DFT results

Compound; Symmetry; Case; Functional; Remark; Result; lab value
Li3Tl2Br5; C2/m, No. 12; -0.5% biaxial strain in the (001) plane; HSE; -; theoretical band gap 3.93 eV; -
NiCuAg3; Cm, No. 8; -; r²SCAN; -; "density of states within about 0.4 eV of the Fermi level 0.533 states/eV per atom; highest zone-centre vibration of the computed cell 197.0 cm⁻¹; energy of mixing from NiCu4 and NiAg4 in the I4/m structure 64.45 meV/atom"; -
MgCuZn; I4mm, No. 107; -; GGA-PBEsol; without LO-TO splitting; highest zone-center phonon 262 cm-1; -
Fr2AgYBr2Cl4; I4/mmm, No. 139; -; TM; -; theoretical smallest direct gap 3.996 eV; -
Al4NP2As; Cm; -; N12; -; volume 17.3 Å³/atom; -
GdCuOSe; P4/nmm, No. 129; +1.5% uniaxial strain along [100]; PBEsol+SOC; -; theoretical band gap 0.89 eV; -
Ru2RhPt; P2/m; -; MS-PBEl; doubtful: it includes the strain energy of another functional's geometry; formation energy 0.04 eV/atom; -
Mg6ZnSi; Pm-3; -; r²SCAN; -; "density 2.526 g/cm³; mean distance to the nearest neighbour 2.777 Å; lattice constant a 5.399 Å; mean distance from the Si site to its 12 nearest neighbours 3.019 Å"; -
NaTlSe2; P-6m2, No. 187; -; MACE-MPA-0 (machine-learned potential); -; "elastic constant C44 7.43 GPa; Poisson's ratio (Hill average) 0.347; longitudinal speed of sound in a polycrystal 2.465 km/s; transverse speed of sound in a polycrystal 1.194 km/s; elastic Debye temperature 127.4 K"; -
HgMgZnS2Se; Pm; -; r²SCANh; doubtful: it includes the strain energy of another functional's geometry; energy of mixing from HgZn2S2Se and HgMg2S2Se in the R3m structure 4.822 meV/atom; -
Ba2SrS3; Immm, No. 71; -; GGA-PBEsol; doubtful; electron effective mass 0.42 m_e; -
La2AsTe; P4/mmm; on the lattice of La2AsSe; SevenNet-0 (machine-learned potential); without LO-TO splitting; highest zone-center phonon 171 cm-1; -
magnesium molybdate (MgMoO4); I4_1/amd, No. 141; -; LDA+U; -; theoretical band gap 3.96 eV; MgMoO4 (C2/m): optical gap = 4.97 eV (the energy at which the edge's Urbach tails converge, from 100 to 500 K, by optical absorption, on a single crystal)
Sc2RuIn; P4/mmm, No. 123; at 4.5 GPa; GGA-PBEsol; -; lowest optical phonon at the zone centre (negative if imaginary) 118.3 cm⁻¹; -
Nb2PtNi; Cmmm, No. 65; -; vdW-DF2; -; density of states within about 0.4 eV of the Fermi level 0.876 states/eV per atom; -
KLiZnTe2; I-4m2, No. 119; -; PET-OMAD-S (machine-learned potential); -; bulk modulus 23 GPa; -
LaO2; C2/m, No. 12; -; HSE; -; volume 15.4 Å³/atom; -
Zn6S5Te; Cm, No. 8; +1% uniaxial strain along [010]; GGA-PBEsol; without LO-TO splitting; highest zone-center phonon 334 cm-1; -
Cs2CuPbF6; Fm-3m, No. 225; on the lattice of Cs2AgPbF6; r²SCAN; -; "mean distance to the nearest neighbour 2.374 Å; mean distance from the Cu site to its 6 nearest neighbours 2.101 Å"; -
LaAgZnSb2; P3m1, No. 156; -; SOGGA; -; volume 25.7 Å³/atom; -
PtMn3B2; Fmm2, No. 42; -; MACE-MPA-0 (machine-learned potential); -; formation energy -0.29 eV/atom; -
Cd2Pb2S3Te; R3m, No. 160; -; optB88-vdW; -; volume 33.9 Å³/atom; -
Au5InGe; P4/mmm, No. 123; -; GGA-PBEsol; -; lowest optical phonon at the zone centre (negative if imaginary) 28.62 cm⁻¹; -
VMoSi4C6; P3m1; -; HSE; -; volume 10.8 Å³/atom; -
Ni2AlGe; P4/mmm, No. 123; -; r²SCAN-L; doubtful: the cell and its end members may not have kept one structure; energy of mixing from NiAl and NiGe in the Pm-3m structure -7.490 meV/atom; -
RbNaLi2Se2; P4mm, No. 99; -; PET-OMat-S (machine-learned potential); -; "elastic constant C44 6.28 GPa; Poisson's ratio (Hill average) 0.269; longitudinal speed of sound in a polycrystal 3.319 km/s; transverse speed of sound in a polycrystal 1.865 km/s; elastic Debye temperature 210.1 K"; -
NbV3Ni4; I4mm, No. 107; -; GGA-PBEsol; -; bulk modulus 218 GPa; -
Cs2Cd2F4BrCl; I4mm; -; GGA-PBEsol; -; formation energy -2.06 eV/atom; -
Hf2Sn3S10; P-3m1, No. 164; +1.8% shear strain between [11-20] and [0001]; r²SCAN+D3(BJ); without LO-TO splitting; highest zone-center phonon 366 cm-1; -
La4SnSe3; I4/mmm, No. 139; +0.8% uniaxial strain along [100]; HSE; -; theoretical band gap 0.00 eV; -
HfZrPtSe6; P3m1, No. 156; -; r²SCAN+D3(BJ); -; "lattice constant a 3.744 Å; lattice constant c 17.83 Å; density 7.202 g/cm³; mean distance to the nearest neighbour 2.621 Å; shortest distance from Zr to its first shell of neighbours 2.681 Å; longest distance from Zr to its first shell of neighbours 2.682 Å"; -
InVO4; Cmcm; -; LDA (VWN); -; theoretical smallest direct gap 3.071 eV; -